Computed values

According to GGA-PBEsol, tetragonal Br6 K2 Si1 in I4/m, #87 has a bulk modulus of 14 GPa.
At the SevenNet-l3i5 (machine-learned potential) level, tetragonal Ag1 Ni2 Sb1 Te4 in I-42m, #121 shows a bulk modulus of 59 GPa.
At the LC-ωPBE level, tetragonal Bi2 Ni1 Ru1 Ti2 in I-42d, #122 (constrained to the Zr₂RuNiBi₂ lattice) shows a bulk modulus of 105 GPa.
According to r²SCAN, monoclinic Cu2 Mn1 S1 Se3 Si1 in Cm, #8 (constrained to the Cu₂CdSiSSe₃ lattice) has a bulk modulus of 60 GPa.
According to GGA-PBEsol, Ta4RhNi in I422 has a bulk modulus of 238 GPa.
At the SevenNet-l3i5 (machine-learned potential) level, cubic Ag1 Cu4 Ta1 in F-43m, #216 (constrained to the TaRhCu₄ lattice) shows a bulk modulus of 236 GPa.
At the r²SCAN level, cubic Al1 Au1 Pt1 Sc1 in F-43m, #216 shows a bulk modulus of 149 GPa.
According to PET-OMAD-S+D3(BJ) (machine-learned potential), tetragonal Au1 Ge1 In1 S4 in I-4, #82 has a bulk modulus of 42 GPa.
At the MACE-MPA-0 (machine-learned potential) level, monoclinic Au3 Cu2 La2 in C2/m, #12 shows a bulk modulus of 81 GPa.
At the PET-MAD-S 1.6 (machine-learned potential) level, tetragonal Au1 Cu3 in P4/nmm, #129 shows a bulk modulus of 133 GPa. Measurements on Au1 Cu3 (phase not stated) find a bulk modulus of 151.8 GPa (300 K, cubic, from single-crystal elastic constants).
At the BEEF-vdW level, tetragonal Hf2 Pt1 V1 in P4/mmm, #123 shows a bulk modulus of 157 GPa.
At the r²SCAN level, tetragonal Pt2 Sn1 Sr5 in I4/mcm, #140 shows a bulk modulus of 35 GPa.
According to r²SCAN, tetragonal Ge6 Ir4 Mn1 in I-42m, #121 (constrained to the MnCo₄Ge₆ lattice) has a bulk modulus of 367 GPa.
At the PET-OMat-S (machine-learned potential) level, monoclinic Al1 La2 Pd4 Pt2 in C2/m, #12 shows a bulk modulus of 116 GPa.
At the GGA-PBEsol level, Cs2CaClI3 in Immm shows a bulk modulus of 15 GPa.
According to r²SCAN, cubic Mn3 Sn1 in Pm-3m, #221 (remark: not the ground state) has a bulk modulus of 60 GPa. Experimentally, Mn3 Sn1 (hexagonal kagome, antiferromagnetic, P63/mmc) has a bulk modulus of 64.5 GPa (single crystal, 300 K, resonant ultrasound spectroscopy).